r2SCAN+rVV10 gives a Ru2Si2Y(100) slab (I4/mmm) (8.3-Å-thick slab) (remark: doubtful: it includes the strain energy of another functional's geometry) a surface energy σ of 2.64 J/m².
PET-OMAD-S (machine-learned potential) predicts that a CaF2-type Al2Pt(311) slab (10.7-Å-thick slab) has a surface energy σ of 1.82 J/m².
PBEsol+D3 gives a sheet of Al2SeS (P-3m1) (1 layer) (remark: doubtful) an E_vac − E_CBM of 4.04 eV.
DFT-PBE gives the (110) surface of rock-salt InSe (Fm-3m) (8.4 Å film) a mean density of states in a window of roughly ±0.2 eV centred on EF of 0.202 states/eV per atom.
optB88-vdW predicts that MoReS3Se (P3m1) (remark: doubtful: the cell's symmetry or starting geometry may have kept it from a lower structure) has a mean density of states in a window of roughly ±0.4 eV centred on EF of 0.386 states/eV per atom.
PBE+U predicts that a Ti_Ga center in GaLi3SrTe4 (P-43m) (substituted fraction x = 1/4) (remark: doubtful: the moment doesn't fit the electron count, so bands are partly filled on this k-mesh) has a M_tot per cell of 0.750 μ_B and a max. atomic spin moment ms of 0.709 μ_B.
PW91 predicts that an AlAs2In4P3(11-20) slab (R3m) (8.2-Å-thick slab) has a calculated minimum vertical band gap of 1.345 eV.
PBE+D3 predicts that a neutral V_O center (site 1 of 3) in thortveitite-type In2O7Si2 (33-atom supercell, elemental reference states) (remark: doubtful: it includes the strain energy of another functional's geometry) has an energy of formation of 4.50 eV.
DFT-PBEsol gives N substituting for O in thenardite (Na2SO4) (Fddd) (1 in 16) a ΔE_sub of 5.00 eV.
DFT (LDA) gives the (110) surface of NaH (Fm-3m) (8.5 Å film) an E_vac − E_CBM of 1.47 eV.
LAK predicts that a CdHgS2(11-20) slab (R3m) (8.3-Å-thick slab) has an E_vac − E_CBM of 4.46 eV.
rev-vdW-DF2 gives Bi substituting for Se (site 1 of 4) in TaMoSe4 (P-3m1) (12.5% Bi) an a of 3.347 angstrom, a c-axis lattice parameter of 26.90 angstrom, a mean dopant–neighbour distance over the 3 closest atoms of 3.085 angstrom and a lattice volume change on a per-atom basis of 2.042 %.
DFT-PBE gives an E-phase NiSiTi(001) slab (14.1-Å-thick slab) a surface energy σ of 2.61 J/m².
rev-vdW-DF2 gives a nanosheet of OS2Sb2 (C2/m) (2 monolayers) an electron effective mass of 1.14 m0.
PBE+D3(BJ) gives GeHg2O4 (Fddd) a calculated minimum vertical band gap of 0.956 eV.
HSE06@PBE predicts that wurtzite MgO (P6_3mc) has a calculated band-gap energy of 5.15 eV. Experiment gives MgO (magnesia, Fm-3m) a band gap of 7.8 eV.
DFT-PBE gives AlCMn3 (Pm-3m) an a of 3.807 angstrom, a crystal density of 6.131 g/cm^3, a mean nearest-neighbour distance of 2.061 angstrom and an Al–neighbour distance averaged over the 12 closest atoms of 2.692 angstrom. In experiments on it, a = 3.856 Å (cubic antiperovskite).
DFT-PBEsol gives an IrNbSi(010) slab (Pnma) (7.6-Å-thick slab) a mean density of states in a window of roughly ±0.2 eV centred on EF of 0.785 states/eV per atom.
DFT-PBE gives the (100) surface of MnP-type PtGe (Pnma) (8.7 Å film) a mean nearest-neighbour distance of 2.499 angstrom, a z_max − z_min of the slab's atomic positions of 7.862 angstrom and a shortest interatomic distance of 2.465 angstrom.
MACE-MPA-0 (machine-learned potential) gives Ba3In2O12SrTa2 (I4mm) (remark: doubtful: the cell and its end members may not have kept one structure) an enthalpy of mixing ΔH_mix from the P4/mmm end members Ba2InTaO6 and Sr2InTaO6 of -0.624 meV per atom.
DFT (LDA) gives a sheet of SnSSe (P3m1) (4 layers) a cleavage energy of 0.23 J/m².
DFT-PBEsol gives an AlKTe2(101) slab (I4/mcm) (8.0-Å-thick slab) an ionization energy of 4.76 eV.
DFT-PBEsol gives a neutral In vacancy in In2Al3As5 (Cm) (30-atom cell) a calculated widest DOS gap near the Fermi level EF of 0.532 eV and a calculated occupied-unoccupied gap of 0.000 eV.
PET-OMat-S (machine-learned potential) predicts that Mn2Fe3 (Fmmm) has a bulk elastic modulus of 182 GPa. When Mn2Fe3 (alloy, Fm-3m) is measured, the bulk modulus is 123 GPa (293 K, ultrasonic pulse-echo overlap).
DFT-PBEsol gives GeO6Si2 (C222) a crystal density of 2.830 g/cm^3, a mean nearest-neighbour distance of 1.630 angstrom, an a of 5.143 angstrom, a cell length b of 9.047 angstrom, a c-axis lattice parameter of 5.670 angstrom and a Si–neighbour distance averaged over the 4 closest atoms of 1.618 angstrom.
DFT-PBEsol predicts that a GeP2Si(010) slab (Cm) (3.5-Å-thick slab) has a mean nearest-neighbour distance of 2.228 angstrom, a z_max − z_min of the slab's atomic positions of 2.053 angstrom and a shortest interatomic distance of 2.137 angstrom.
DFT-PBEsol predicts that the (11-20) surface of GeSb2Se4 (R-3m) (5.8 Å film) (remark: doubtful) has a mean density of states in a window of roughly ±0.2 eV centred on EF of 0.442 states/eV per atom.
DFT (LDA) gives α-GeTe a cell volume per atom of 26.5 Å3/atom. In experiments on GeTe (Fm-3m), the volume is 27.27 Å³/atom (diffraction).
DFT (LDA) gives Cd4Se3Te3Zn2 (Cm) a calculated widest DOS gap near the Fermi level EF of 0.452 eV and a calculated occupied-unoccupied gap of 0.452 eV.
DFT-PBEsol gives CdMg4O6Zn (C2/m) a cell volume per atom of 10.1 Å3/atom.
WC gives LaAl4 (I4/mmm) a mean density of states in a window of roughly ±0.2 eV centred on EF of 0.504 states/eV per atom.
rev-vdW-DF2 gives Pd2Se3Te (P2_1) an average spacing between neighboring layers of 3.183 angstrom.